BaZnBO3F (P-6), neutral B vacancy, 28-atom cell by GGA-PBE → mean outward displacement of first-shell atoms from the defect site -0.192 angstrom, greatest distance moved by any host atom 1.213 angstrom
Lu2O3 (P-3m1) by PBE+D3 (remark: doubtful: it includes the strain energy of another functional's geometry) → ΔH$_f$ -3.45 eV per atom [experiment: Lu2O3 (Ia-3): formation enthalpy -1877 kJ/mol (powder, 298.15 K, assessed combustion calorimetry)]
hcp Cd (P63/mmc), (0001) surface, 5.6 Å film by GGA-PBE (remark: doubtful: it includes the strain energy of another functional's geometry) → surface energy 0.24 J m⁻² [experiment: Cd (phase not stated): mean surface energy 0.67 J/m² (573 K)]
Cu3Au-type TaIr$_3$ by r²SCAN → density of states within about 0.2 eV of the Fermi energy 0.321 states/eV per atom, Fermi-surface average of v$_F$ 6.429 10⁵ m/s
InGaNAs (P3m1), (11-20) surface, 7.5 Å film by GGA-PBE → ionization potential 5.06 eV
MnAsO$_3$ (R3m, no. 160), (11$\bar{2}$0)-oriented surface, 8.2 Å film by GGA-PBEsol → surface energy 0.62 J m⁻²
NaCl, thin film exposing the (110) face, about 8 Å thick, with Li for the outermost Na by HSE06@PBE → E$_{vac}$ − E$_{CBM}$ 2.10 eV
tetradymite-type Sb$_2$SeTe$_2$, two-dimensional crystal, 2 layers by PBE+D3 → E$_{vac}$ − E$_{CBM}$ 4.35 eV
ScZnSi (P$\bar{6}$m2, no. 187) by LDA → density of states within about 0.4 eV of the Fermi energy 0.400 states/eV per atom
Cd$_2$SnO$_4$ (Pbam, no. 55) by HSE06@PBE → computed band gap 1.99 eV
Li$_2$TaNbO$_6$ (R$\bar{3}$, no. 148) by SevenNet-0 (machine-learned potential) → compression modulus 126 GPa
ilmenite CdSnO3 (R-3) by r²SCAN → cell parameter a 5.490 angstrom, cell parameter along the c axis 15.07 angstrom, D$_{calc}$ 7.071 g/cm³, average nearest-neighbour interatomic distance 2.092 angstrom, mean bond length at the Cd site for 6-fold coordination 2.353 angstrom [experiment: a = 5.454, c = 14.968 Å (ilmenite); CdSnO3 (perovskite type, Pnma): density 7.615 g/cm³ (X-ray cell volume)]
PtS$_2$ (Pa$\bar{3}$, no. 205) by MACE-MPA-0 (machine-learned potential) → average volume per atom 17.2 Å³ per atom [experiment: PtS2 (P-3m1): volume 18.26 Å³/atom (diffraction)]
SrZrB$_4$C$_4$ (P4/m, no. 83), yttrium at the strontium position, 1 in 4 by GGA-PBEsol → density of states within about 0.4 eV of the Fermi energy 0.129 states/eV per atom
Zr$_2$TiSiO$_8$ (I$\bar{4}$m2, no. 119) by GGA-PBE → c$_{33}$ 398.9 GPa, c$_{44}$ 53.78 GPa, VRH Poisson's ratio 0.337, longitudinal acoustic velocity (polycrystalline average) 8.029 km/s, transverse sound velocity v$_t$ of the polycrystalline aggregate 3.985 km/s, θ$_D$ from elastic constants 583.4 K
IrMn (P4/mmm, no. 123), (110)-oriented surface, 3.7 Å film by GGA-PBEsol (remark: doubtful: it includes the strain energy of another functional's geometry) → surface energy 3.16 J m⁻²